Calculated properties

1. trigonal Ba$_{3}$Ga$_{3}$PaGe$_{2}$O$_{14}$ [P321, no. 150]: r2SCAN bulk modulus 87 GPa
2. monoclinic tantalum(IV) selenide [C2/m, no. 12]: r2SCAN+D4 bulk modulus 39 GPa; vs observed: TaSe2 (phase not stated): bulk modulus 44 GPa
3. Ba2Zr10Sb2N5 [I-4m2]: r2SCAN bulk modulus 78 GPa
4. hexagonal titanium monoarsenide [P6$_{3}$/mmc, no. 194]: r2SCAN bulk modulus 120 GPa
5. Ni4GaSi7 [P-43m]: LDA bulk modulus 165 GPa
6. trigonal TaPt$_{27}$Au$_{17}$B$_{6}$ [P3m1, no. 156]: LDA bulk modulus 245 GPa
7. cubic Sc$_{3}$Co$_{4}$Al$_{8}$ [Fm$\bar{3}$m, no. 225]: r2SCAN bulk modulus 125 GPa
8. orthorhombic In$_{2}$SiO$_{5}$ [Pnnm, no. 58]: r2SCAN bulk modulus 114 GPa
9. orthorhombic caesium lead bromide [Pnma, no. 62]: r2SCAN+rVV10 bulk modulus 19 GPa; vs observed: bulk modulus 17.5 GPa (orthorhombic perovskite, 300 K, high-pressure synchrotron powder XRD)
10. rhombohedral UB$_{6}$O$_{12}$ [R$\bar{3}$, no. 148]: r2SCAN bulk modulus 12 GPa
11. NaHf8Cu4Si8As4Te2Se2Cl [I4/mmm]: r2SCAN+rVV10 bulk modulus 76 GPa
12. cubic Zr$_{6}$Pd$_{16}$Ge$_{7}$ [Fm$\bar{3}$m, no. 225]: r2SCAN bulk modulus 173 GPa